Simulation summary

When Pd₅PtAs (#123) is calculated with PET-MAD-S 1.6 (machine-learned potential), the atomic volume is 15.7 A^3/atom.
When ordered AlSb₀.₇₅P₀.₂₅ (#74) is calculated with DFT-PBEsol, the atomic volume is 28.2 A^3/atom.
When AlNb₄B (#124) is calculated with r2SCAN+rVV10, the atomic volume is 15.5 A^3/atom.
When Rh₂YB₂C (#139) is calculated with PET-OMAD-S (machine-learned potential), the atomic volume is 12.0 A^3/atom.
We ran PET-OMat-S (machine-learned potential) on MnW2B4 (Immm) and found that its atomic volume is 9.4 A^3/atom.
We ran r2SCANh on BiAg₂O₃ (#7) and found that its atomic volume is 15.1 A^3/atom. In the lab, it shows a volume of 14.99 Å³/atom (diffraction).
We ran DFT-PBEsol on Pb₄Ca₂TeSe₃S₂ (#25) and found that its atomic volume is 27.6 A^3/atom.
We ran DFT (r2SCAN) on ZnCu₂GeSe₃Te (#8) and found that its atomic volume is 23.1 A^3/atom.
When Al₂Se₃ (#36) is calculated with optB88-vdW, the atomic volume is 23.4 A^3/atom. Experimentally, Al2Se3 (Cc) has a volume of 24.63 Å³/atom (diffraction).
When MgZnHg4Se6 (Cm) is calculated with PET-OMat-S+D3(BJ) (machine-learned potential), the atomic volume is 27.6 A^3/atom.
When IrSrGe₃ (#42) is calculated with DFT-PBEsol, the atomic volume is 19.9 A^3/atom.
When BeMg₃C₂ (#224) is calculated with DFT-PBEsol, the atomic volume is 11.7 A^3/atom.
When Pb4TeSO10 (Cm) is calculated with MACE-MPA-0 (machine-learned potential), the atomic volume is 17.9 A^3/atom.
We ran DFT-PBEsol on Ga₄CuIr₂Sr (#166) and found that its atomic volume is 17.6 A^3/atom.
We ran SevenNet-l3i5 (machine-learned potential) on IrScBaO₆ (#149) and found that its atomic volume is 16.2 A^3/atom.
We ran DFT-PBEsol on Cu₂Ti (#63) and found that its atomic volume is 12.8 A^3/atom.
We ran DFT-PBEsol on Co₃Fe₂Pt₄Mn (#10) and found that its atomic volume is 12.9 A^3/atom.
We ran r2SCAN+SOC on Ti₅Ge (#65) and found that its atomic volume is 16.4 A^3/atom.
We ran hybrid DFT (HSE06) on sigma-Ni₂P₂O₇ (remark: not the ground state) and found that its atomic volume is 10.4 A^3/atom. As measured, Ni2P2O7 (P21/c) has a volume of 10.71 Å³/atom (diffraction).
When VGaO₄ (#12) is calculated with DFT (r2SCAN), the atomic volume is 11.3 A^3/atom.
When TbB₆ (#221) is calculated with DFT-PBEsol, the atomic volume is 9.7 A^3/atom.
When NbScO₄ (#12) is calculated with r2SCAN+rVV10, the atomic volume is 13.6 A^3/atom.
When BiAlO3 (Pcca) is calculated with hybrid DFT (HSE06), the atomic volume is 13.4 A^3/atom.
We ran DFT (r2SCAN) on ZnZr₄Hf (#123) and found that its atomic volume is 21.6 A^3/atom.